When Co$_3$InN (space group Pm$\bar{3}$m) is calculated with GGA-PBE, the mean atomic volume is 11.4 A^3/atom.
When In$_3$AlP$_4$ (space group Cm) (-1.6% strain applied along the [001] axis) is calculated with r²SCAN, the calculated electronic band gap is 1.59 eV. When In3AlP4 (alloy, P63mc) is measured, the band gap is 2.05 eV (nanostructure, 300 K, cathodoluminescence).
When AgCu2Sn (space group R-3m) is calculated with LAK, the D(E) averaged from about 0.2 eV below to about 0.2 eV above E$_F$ is 0.214 states/eV per atom.
When lonsdaleite (C) ((10$\bar{1}$0) biaxial strain, ε = -1.5%) is calculated with GW (G0W0@LDA), the calculated E$_g$ (direct) is 6.476 eV. Experimentally, unstrained C (diamond, Fd-3m) has a smallest direct gap of 7.02 eV (single crystal, 295 K, reflectance).
We ran vdW-DF-cx on Ru$_3$RhAl$_4$ (space group P4/mmm) (P4/mmm ordered phase, 50% dissimilar pairs) (remark: doubtful) and found that its D(E) averaged from about 0.4 eV below to about 0.4 eV above E$_F$ is 0.588 states/eV per atom.
We ran GW (G0W0@PBE) on Sb$_4$S$_4$BrI$_3$ (space group Pm) (remark: doubtful: the step to a band edge, which was taken from another method's bands, may not hold here) and found that its calculated E$_g$ (direct) is 2.163 eV.
When antiperovskite Cr$_3$GaN (space group Pm$\bar{3}$m) ((001) biaxial strain, ε = -2.4%) is calculated with SevenNet-0 (machine-learned potential), the energy relative to the unstrained structure is 16.92 meV/atom and the average of the two in-plane principal stresses (tension taken as positive) is -10.40 GPa.
When YScGaN$_3$ (space group P3m1) is calculated with AM05, the calculated E$_g$ (direct) is 1.720 eV.